DFT results

At the r²SCAN level, NaSrIrH6 [F-43m] shows a density of 4.960 g/cm³, a mean distance to the nearest neighbour of 1.886 Å, a lattice constant a of 7.451 Å and a mean distance from the Na site to its 12 nearest neighbours of 2.641 Å.
According to r2SCAN+rVV10, scandium(III) selenide (Sc2Se3) [Pnma, No. 62] has a density of 5.175 g/cm³, a mean distance to the nearest neighbour of 2.743 Å, a lattice constant a of 10.55 Å, a lattice constant b of 3.769 Å, a lattice constant c of 10.55 Å and a mean distance from the Sc site to its first shell of neighbours of 2.768 Å. When Sc2Se3 (Sc2S3 type, orthorhombic, Fddd) is measured, the density is 4.55 g/cm³ (298 K).
At the r²SCAN level, CdZn2S2Se [Cmc21] shows a density of 4.788 g/cm³, a mean distance to the nearest neighbour of 2.391 Å, a lattice constant a of 12.04 Å, a lattice constant b of 6.883 Å, a lattice constant c of 6.466 Å and a mean distance from the Zn site to its 4 nearest neighbours of 2.369 Å.
At the r²SCAN level, Cd3STe2 [Imm2, No. 44] shows a density of 5.465 g/cm³, a mean distance to the nearest neighbour of 2.648 Å, a lattice constant a of 4.480 Å, a lattice constant b of 13.46 Å, a lattice constant c of 6.294 Å and a mean distance from the Cd site to its 4 nearest neighbours of 2.744 Å.
According to r²SCAN, Rb2LiScF6 [Fm-3m, No. 225] has a density of 3.902 g/cm³, a mean distance to the nearest neighbour of 2.218 Å, a lattice constant a of 8.307 Å and a mean distance from the Sc site to its 6 nearest neighbours of 2.025 Å.
According to r²SCAN, Ba3BPO3 [P63/mmc] has a density of 4.646 g/cm³, a mean distance to the nearest neighbour of 2.148 Å, a lattice constant a of 5.515 Å, a lattice constant c of 13.62 Å and a mean distance from Ba to its 3 nearest neighbours of 2.743 Å. Experiment gives it a = 5.502, c = 13.506 Å (diffraction).
At the r²SCAN level, Cs2SeN2 [R-3m] shows a density of 3.959 g/cm³, a mean distance to the nearest neighbour of 2.496 Å, a lattice constant a of 5.970 Å, a lattice constant c of 15.20 Å and a mean distance from the Se site to its 14 nearest neighbours of 3.819 Å.
According to HSE, ScInNb2S8 [P2, No. 3] has a density of 3.901 g/cm³, a mean distance to the nearest neighbour of 2.399 Å, a lattice constant a of 5.743 Å, a lattice constant b of 7.196 Å, a lattice constant c of 6.203 Å and a β of the conventional cell of 91.06 °.
According to r2SCAN+D3(BJ), Bi2Se2ICl [Cm, No. 8] has a density of 6.186 g/cm³, a mean distance to the nearest neighbour of 2.919 Å, a lattice constant a of 27.53 Å, a lattice constant b of 4.161 Å, a lattice constant c of 7.154 Å and a β of the conventional cell of 104.6 °.
According to r²SCAN, Pt4Si5Ge3 [P-43m, No. 215] has a density of 9.389 g/cm³, a mean distance to the nearest neighbour of 2.513 Å, a lattice constant a of 5.861 Å, a mean distance from Si to its 4 nearest neighbours of 2.523 Å and a mean distance from Ge to its 4 nearest neighbours of 2.565 Å.
According to r²SCAN, lanthanum niobate (LaNbO4) [F-43m, No. 216] has a density of 2.286 g/cm³, a mean distance to the nearest neighbour of 1.917 Å, a lattice constant a of 9.508 Å and a mean distance from the La site to its 4 nearest neighbours of 2.271 Å. Experimentally, LaNbO4 (monoclinic, C2/c) has a density of 5.906 g/cm³ (powder, X-ray density, XRD unit cell).
According to r²SCAN, Ti2Rh2BiAs [P-4m2, No. 115] has a density of 8.791 g/cm³, a mean distance to the nearest neighbour of 2.599 Å, a lattice constant a of 4.266 Å, a lattice constant c of 6.078 Å and a mean distance from the Bi site to its 4 nearest neighbours of 2.683 Å.
According to r²SCAN, BeZnTeSe [P1, No. 1] has a density of 5.133 g/cm³, a mean distance to the nearest neighbour of 2.372 Å, a lattice constant a of 6.923 Å, a lattice constant b of 6.923 Å, a lattice constant c of 6.952 Å and a mean distance from Te to its 4 nearest neighbours of 2.538 Å.
At the GGA-PBEsol level, KTlLi4Nb2S8 [Pm, No. 6] shows a density of 2.795 g/cm³, a mean distance to the nearest neighbour of 2.417 Å, a lattice constant a of 5.941 Å, a lattice constant b of 7.512 Å, a lattice constant c of 9.740 Å and a β of the conventional cell of 102.8 °.
At the r²SCAN level, Au3NbTe4 [P-43m, No. 215] ((110) plane strained biaxially by -1%) shows a density of 8.114 g/cm³, a mean distance to the nearest neighbour of 2.712 Å, a shortest distance from Nb to its first shell of neighbours of 2.722 Å, a longest distance from Nb to its first shell of neighbours of 2.723 Å and a strain normal to the (110) plane of 0.740 %.
At the r²SCAN level, Y2CoPtC [P4/mmm, No. 123] shows a density of 8.422 g/cm³, a mean distance to the nearest neighbour of 2.314 Å, a lattice constant a of 4.957 Å, a lattice constant c of 3.562 Å and a mean distance from the Pt site to its 8 nearest neighbours of 3.052 Å.
At the r²SCAN level, La2Ni4AsPN2 [Amm2, No. 38] shows a density of 7.593 g/cm³, a mean distance to the nearest neighbour of 2.165 Å, a lattice constant a of 6.848 Å, a lattice constant b of 3.668 Å, a lattice constant c of 11.26 Å and a mean distance from As to its 6 nearest neighbours of 2.409 Å.
At the r²SCAN level, Ti2CoAl3 [R-3m, No. 166] shows a density of 4.469 g/cm³, a mean distance to the nearest neighbour of 2.583 Å, a lattice constant a of 5.067 Å, a lattice constant c of 11.81 Å and a mean distance from the Co site to its 6 nearest neighbours of 2.453 Å.
At the GGA-PBEsol level, Pt2As [I4/mmm] shows a density of 15.11 g/cm³, a mean distance to the nearest neighbour of 2.580 Å, a lattice constant a of 3.869 Å, a lattice constant c of 6.830 Å and a mean distance from the Pt site to its 9 nearest neighbours of 2.742 Å.
According to r2SCAN+rVV10, 1T-hafnium disulfide has a density of 6.037 g/cm³, a mean distance to the nearest neighbour of 2.537 Å, a lattice constant a of 3.623 Å and a mean distance from the Hf site to its 6 nearest neighbours of 2.537 Å. Measurements on it find a density of 6.03 g/cm³ and a = 3.64, c = 5.84 Å (hexagonal).
At the r²SCAN level, ZrIrCoAl [F-43m, No. 216] shows a density of 10.15 g/cm³, a mean distance to the nearest neighbour of 2.697 Å, a lattice constant a of 6.228 Å and a mean distance from the Zr site to its 8 nearest neighbours of 2.697 Å.
According to r²SCAN, HfTiTe4 [Imm2, No. 44] has a density of 6.670 g/cm³, a lattice constant a of 5.635 Å, a lattice constant b of 5.636 Å and a lattice constant c of 11.55 Å.
According to r²SCAN, Ti2IrPtGe2 [P-4m2, No. 115] has a density of 9.946 g/cm³, a mean distance to the nearest neighbour of 2.560 Å, a mean distance from Pt to its 8 nearest neighbours of 2.590 Å and a mean distance from Ir to its 8 nearest neighbours of 2.556 Å.
At the GGA-PBEsol level, Au2AgAl [Immm] shows a density of 13.42 g/cm³, a mean distance to the nearest neighbour of 2.714 Å, a lattice constant a of 3.808 Å, a lattice constant b of 4.246 Å, a lattice constant c of 8.092 Å and a mean distance from the Al site to its 12 nearest neighbours of 2.854 Å.